First-principles data

Calculations on Ti$_3$Pd$_3$Ge$_2$Si (space group P$\bar{6}$2m) with PBEsol+DMFT yield a calculated energy gap of 0.00 eV.

With HSE06, we obtain for dilithium peroxide (space group Pnma) a calculated energy gap of 4.59 eV. Experiment gives LiO (P63/mmc) an optical gap of 3.0 eV (powder, 295 K, UV/Vis diffuse reflectance).

Calculations on SiS2 (space group C2/c) with BEEF-vdW yield a calculated energy gap of 3.03 eV.

Calculations on the Mg$_2$Au$_4$AgAl(11$\bar{2}$0) surface (space group R$\bar{3}$m) (11.4 Å thick film) with PBEsol yield a calculated energy gap of 0.00 eV.

With HSE06, we obtain for the (001) surface of CaMg2Cu2 (space group C2/m) (10.0 Å film) a calculated energy gap of 0.00 eV.

Calculations on the (010) surface of Cu2CdGeSeTe3 (space group Cm) (4.3 Å film) with HSE06 yield a calculated energy gap of 1.94 eV.

Calculations on CrIr8 (space group I4/mmm) with optB86b-vdW yield a calculated energy gap of 0.00 eV.

Calculations on RbLiCuAs (space group P2$_1$/m) with AM05 yield a calculated energy gap of 0.42 eV.

With HSE06, we obtain for the (001) surface of Pt3Sn4 (space group C2/m) (10.8 Å film) a calculated energy gap of 0.00 eV.

With r2SCAN, we obtain for strontium metasilicate (space group Pna2$_1$) a calculated energy gap of 4.97 eV.

Calculations on the (110) surface of KVCl6 (space group F-43m) (17.0 Å film) with HSE06 yield a calculated energy gap of 1.97 eV.

Calculations on a (100) surface slab of LaZnGa$_3$ (ca. 9 Å thick) with AM05 yield a calculated energy gap of 0.00 eV.

With HSE06, we obtain for the LaAu$_2$Ag$_2$(101) surface (space group I4/mmm) (11.5 Å thick film) a calculated energy gap of 0.00 eV.

Calculations on the Hf$_2$In$_4$Ga(100) surface (space group P4/mbm) (15.0 Å thick film) with PBEsol yield a calculated energy gap of 0.00 eV.

Calculations on the (101) surface of Ba9Ga4 (space group I4/m) (10.4 Å film) with HISS yield a calculated energy gap of 0.00 eV.

Calculations on Ba$_2$LaAu (space group P4mm) with HSE06 yield a calculated energy gap of 0.00 eV.